- Cd3Y4Fe2 (space group P2/m), spins ferromagnetic: HISS magnetization M 0.38 Bohr magnetons per atom
- RbCaH3 (space group Pm-3m), +1.6% biaxial strain in the (001) plane: PBEsol+D3(BJ) V/N 17.6 Å3/atom [lab value: unstrained RbCaH3 (Pm-3m): volume = 18.80 Å³/atom (diffraction)]
- SrCuO2 (space group Cmcm, orthorhombic), -1.2% uniaxial strain along [001]: PBEsol+DMFT calculated bandgap energy 1.66 eV [lab value: SrCuO2 (Cmcm): optical gap = 1.42 eV (roughly, for light polarised along the Cu–O chains, at 300 K, by optical absorption and photoreflectance, on a single crystal)]
- Rh2AgGe (space group Fm-3m, cubic): rSCAN V/N 14.5 Å3/atom
- Nb4Pb4BiSb3 (space group I4mm, tetragonal): DFT (PBEsol) V/N 23.0 Å3/atom
- Mn2Fe3Co2 (space group Cm, monoclinic): r2SCAN meta-GGA magnetization M 2.67 Bohr magnetons per atom
- TlGaSTe (space group P3m1, trigonal), +1% biaxial strain in the (0001) plane: HSE06+D3(BJ) density of states N(E) averaged over approximately EF ± 0.2 eV 0.043 states/eV per atom
- ordered K0.4Li0.6Br (space group C2/m, monoclinic): HSE06 hybrid DFT calculated bandgap energy 5.74 eV
- Y3ZrIr2Rh2 (space group P4mm, tetragonal): vdW-DF-C09 density of states N(E) averaged over approximately EF ± 0.2 eV 0.507 states/eV per atom
- HgBe2Zn2STe4 (space group P1): SevenNet-0 (machine-learned potential) ΔHf -0.40 eV per atom
- cadmium(II) selenide (space group P6_3/mmc, hexagonal): DFT-LDA Hill shear modulus 15.82 GPa, Hill Young's modulus EH 43.76 GPa, Poisson's ratio (Voigt–Reuss–Hill average) 0.383 [lab value: CdSe (P63mc): shear modulus = 15.3 GPa, Young's modulus = 50 GPa, Poisson's ratio = 0.37]
- Al2TeO6 (space group P-31m), -1.5% biaxial strain in the (11-20) plane: PET-OMAD-S (machine-learned potential) total energy per atom referenced to zero strain 6.130 meV per atom, mean in-plane stress σ∥ (positive = tensile) -6.966 GPa
- Zr2CoAs2 (space group P6_3/mmc, hexagonal): PET-OMat-S (machine-learned potential) elastic stiffness constant C44 80.69 GPa, Poisson's ratio (Voigt–Reuss–Hill average) 0.300, speed of sound (longitudinal, polycrystalline) 5.266 km s⁻¹, polycrystalline shear wave velocity 2.814 km s⁻¹, θD from the mean sound velocity 359.9 K
- La3CP (space group Cmcm, orthorhombic): r2SCAN meta-GGA bulk modulus B 58 GPa
- Sn3S5Te (space group P31m, trigonal): PET-MAD-S 1.6+D3(BJ) (machine-learned potential) elastic stiffness constant C44 8.09 GPa, Poisson's ratio (Voigt–Reuss–Hill average) 0.263
- SnReS4 (space group C2/m, monoclinic): r2SCAN meta-GGA magnetization M 0.44 Bohr magnetons per atom
- Cs2NaP (space group P6_3/mmc, hexagonal): r2SCAN meta-GGA (remark: without LO-TO splitting) highest-frequency Γ mode without LO–TO splitting 177 cm^-1
- Ga4Al3P2As5 (space group Imm2), at 4 GPa: r2SCAN meta-GGA V/N 21.1 Å3/atom
- C2HgN2Se2 (space group C2/m, monoclinic): DFT-LDA V/N 18.3 Å3/atom
- Ba3Sr3Zn2CdIn3 (space group Imm2, orthorhombic): DFT (PBEsol) density of states N(E) averaged over approximately EF ± 0.4 eV 0.713 states/eV per atom
- PbMnC2O6 (space group R-3m, rhombohedral): r2SCAN meta-GGA maximum atom-resolved spin moment 4.550 Bohr magnetons
- CaRhAs (space group P4_2/mmc, tetragonal): HSE06 hybrid DFT density of states N(E) averaged over approximately EF ± 0.2 eV 0.407 states/eV per atom
- Fe3In (space group Pm-3n), on the lattice of Fe3Cd: r2SCAN+rVV10 calculated bandgap energy 0.00 eV
- TaPtS4 (space group P2/m, monoclinic): optB88-vdW density of states N(E) averaged over approximately EF ± 0.2 eV 0.558 states/eV per atom